Calculated properties

Crystal; Symmetry; Theory; Result; experiment
La2ScAu2; P4/mbm; r²SCAN; "magnetic polarization J 0.014 T; Fermi-level spin polarization -3 %"; -
GdNiBr; P-3m1, trigonal; r2SCAN+rVV10; "magnetic polarization J 1.13 T; Fermi-level spin polarization 46 %"; -
ZrMnAl2; Cmcm, orthorhombic; r²SCAN; "magnetic polarization J 0.49 T; Fermi-level spin polarization -9 %"; -
ordered Sr0.5Ca3.5Mn3TiO10; P1, triclinic; r2SCAN+U; "magnetic polarization J 0.40 T; Fermi-level spin polarization 100 %"; -
CoPd; Pmma, orthorhombic; r²SCAN; "magnetic polarization J 1.07 T; Fermi-level spin polarization -61 %"; CoPd (alloy, Fm-3m): saturation moment per atom = 1.165 μB (magnetic induction)
In2VO5; Pna2_1, orthorhombic; r2SCAN+U; magnetic polarization J 0.12 T; -
Na3Pu2VSe6; C2/m, monoclinic; r²SCAN; "magnetic polarization J 0.47 T; Fermi-level spin polarization 100 %"; -
LiCeBe2H8; P-3, trigonal; r²SCAN; magnetic polarization J 0.10 T; -
Fr4CuSb2Cl12; C2/m; r2SCAN+rVV10; "magnetic polarization J 0.005 T; Fermi-level spin polarization 11 %"; -
Cs2ReClF6; C2/m, monoclinic; r²SCAN; magnetic polarization J 0.10 T; -
Fe3Ni3Pd2; Pmmm, orthorhombic; r²SCAN; "magnetic polarization J 1.45 T; Fermi-level spin polarization -45 %"; -
Fr3Ni2O4; P21/m; r2SCAN+U; magnetic polarization J 0.062 T; -
V2Ru5Ir; Amm2; r²SCAN; "magnetic polarization J 0.065 T; Fermi-level spin polarization 9 %"; -
Ba2Co9O14; R-3; r2SCAN+U; magnetic polarization J 0.39 T; -
EuRhIr; Imma, orthorhombic; r²SCAN; "magnetic polarization J 1.32 T; Fermi-level spin polarization 74 %"; -
Ra2US6; P4_2/nmc, tetragonal; r2SCAN+rVV10; magnetic polarization J 0.095 T; -
K2FeGeTe4; I-42m; r2SCAN+rVV10; magnetic polarization J 0.18 T; -
ordered Hf2.5Zr2.5Ga3; Amm2, orthorhombic; r²SCAN; "magnetic polarization J 0.053 T; Fermi-level spin polarization 0.0 %"; -
Ni4Pd; Immm, orthorhombic; r²SCAN; "magnetic polarization J 0.69 T; Fermi-level spin polarization -77 %"; -
Cs2CuH4F10; P21/c; r²SCAN; magnetic polarization J 0.047 T; -
Eu2Mg3H10; C2/m, monoclinic; r²SCAN; magnetic polarization J 0.99 T; -
TaCoNiRh; Pmmm; r²SCAN; "magnetic polarization J 0.20 T; Fermi-level spin polarization -83 %"; -
Ba7Sr6; Cm, monoclinic; r²SCAN; "magnetic polarization J 0.001 T; Fermi-level spin polarization 5 %"; -
SnMoF6; C2/m, monoclinic; r2SCAN+U; magnetic polarization J 0.16 T; -
YScOsO6; P-31c, trigonal; r²SCAN; "magnetic polarization J 0.20 T; Fermi-level spin polarization 100 %"; -
Fe4Pd7Pt; P-1, triclinic; r²SCAN; "magnetic polarization J 1.07 T; Fermi-level spin polarization -61 %"; -
RbK2UF6; R3, rhombohedral; r2SCAN+U; magnetic polarization J 0.16 T; -
Rb5Np2O8(O2)2; C2/m, monoclinic; r²SCAN; "magnetic polarization J 0.031 T; Fermi-level spin polarization -92 %"; -
Rb4KCd3F12; Im-3m, cubic; r²SCAN; "magnetic polarization J 0.032 T; Fermi-level spin polarization -99 %"; -
Fr2RbAmF6; R-3m, rhombohedral; r²SCAN; magnetic polarization J 0.29 T; -
FeTa4S8; P63/mmc; r²SCAN; "magnetic polarization J 0.16 T; Fermi-level spin polarization 7 %"; -
Tl2PuCl6; C2/m, monoclinic; r2SCAN+rVV10; magnetic polarization J 0.18 T; -